Formula & Symmetry & System & expt. & Theory & Remark & Result \\
\hline
tetragonal Sr$_{3}$AlNbO$_{7}$ & #107 & - & - & MACE-MPA-0 (machine-learned potential) & - & C$_{44}$ 65.28 GPa \\
Ti2Ga & P63/mmc & - & - & DFT-LDA & - & DOS near E$_{F}$ (about ±0.2 eV) 1.117 states/eV per atom \\
Cs2LiInBr6 & Fm-3m & - & - & SevenNet-0 (machine-learned potential) & - & mean atomic volume 34.1 Å^3/atom \\
trigonal CdZnSe$_{2}$ & #156 & - & CdZnSe2 (alloy, F-43m): band gap 2.1 eV (experimental value quoted from Adachi's 2009 compilation) & vdW-DF2 & - & calculated electronic band gap 0.23 eV \\
LaCl & R-3m & - & - & DFT-LDA & - & DOS near E$_{F}$ (about ±0.2 eV) 1.737 states/eV per atom; average Fermi velocity 1.068 10⁵ m/s \\
beta-Sn3N4 & P63/m & +2% uniaxial strain along [0001], other dimensions held & unstrained Sn3N4 (γ, spinel, Fd-3m): band gap 1.6 eV (direct, approximate) & DFT (PBEsol) & doubtful: the gap is so narrow that the bands may be crossed or inverted & calculated minimum direct energy gap 0.033 eV \\
orthorhombic CuCoGeO$_{4}$ & #74 & - & - & PBE+U & - & E$_{form}$ -1.51 eV atom⁻¹ \\
rhombohedral Ag$_{2}$ClBr & #166 & (0001) in-plane biaxial strain of -3% & - & DFT (PBE) & without LO-TO splitting & ω$_{max}$(Γ) 155 1/cm \\
trigonal WMo$_{3}$Se$_{2}$Te$_{6}$ & #156 & biaxially strained by +2.4% in the (0001) plane, cell otherwise fixed & - & r²SCAN+rVV10 & - & average distance from each atom to its closest neighbor 2.681 Å; minimum distance from Te to its nearest neighbors 2.726 Å; maximum first-shell bond length around tellurium 2.734 Å \\
cubic MnO$_{2}$ & #227 & - & MnO2 (P42/mnm): volume 9.25 Å³/atom (diffraction) & DFT (PBE) & - & mean atomic volume 11.2 Å^3/atom \\
Hf4CN3 & Pm-3m & - & - & SCAN & - & E$_{form}$ -1.80 eV atom⁻¹ \\
wurtzite MgTe & - & (10$\bar{1}$0) in-plane biaxial strain of +3% & unstrained MgTe (β, wurtzite, P63mc): band gap 3.49 eV (direct) & GW (G0W0@PBEsol) & - & calculated minimum direct energy gap 3.158 eV \\